Compound  Space group  Theory  Result  measured
CoSrSi3  I4mm  r²SCAN  D_calc 4.57 g/cm3; energy relative to the most stable decomposition products 109 meV per atom; cohesive energy 4.46 eV atom⁻¹; DOS at E_F 0.39 per eV per atom  -
HgLi2O2  I4/mmm  r2SCAN+D4  formation energy per atom -1.39 eV atom⁻¹  -
GaHgF4  P-1  r²SCAN  D_calc 6.15 g/cm3; energy relative to the most stable decomposition products 16 meV per atom; cohesive energy 3.51 eV atom⁻¹  -
H4BN  Amm2  r2SCAN+rVV10  magnetization M 0.00 μ_B/atom  -
metaboric acid  C2  r2SCAN+D4  D_calc 2.66 g/cm3; energy relative to the most stable decomposition products 42 meV per atom  HBO2 (I, cubic, P-43n): density 2.486 g/cm³
beta-SnS  Cmcm  HSE06  calculated band gap 0.73 eV  SnS (orthorhombic (GeS-type, Pnma)): band gap 1.16 eV (single crystal, 20 K, x-polarised optical absorption)
Ga18Cs2Se19  P-6  r2SCAN+rVV10  static dielectric constant ε_0 7.1  -
ZrScN2  R-3m  r2SCAN, Reuss's bound at 300 K  r2SCAN Reuss-averaged bulk modulus at 300 K 227.7 GPa  -
SrLaSn2As  P21/m  r2SCAN+rVV10  mean atomic volume 31.2 Å^3/atom  -
mercury thioindate thiospinel  -  r2SCAN+rVV10, averaged at 300 K  average effective mass of holes 1.12 m_e  -
EuCl9  P1  r2SCAN+rVV10  mean atomic volume 27.7 Å^3/atom  -
Sn2I3Br  R-3m  r2SCAN+rVV10  calculated Kane energy at the minimum direct band gap 0.50 eV; calculated optical absorption edge minus bandgap 0.51 eV  -
Ga2Si2O7  P-1  r²SCAN  formation energy per atom -2.56 eV atom⁻¹  -
Bi2SrRbO6  P4/mmm  r²SCAN  transparency bandwidth above the lowest plasmon energy 0.24 eV; hyperbolic bandwidth 0.00 eV; chroma C* 5; CIELAB L* 44; colour coordinate a* -5; color coordinate b* -2  -
Zr2Se3  Immm  r2SCAN+D4  magnetization M 0.00 μ_B/atom  -
In2ThLa5  I4/mmm  linear response in PBEsol  λ 1.59  -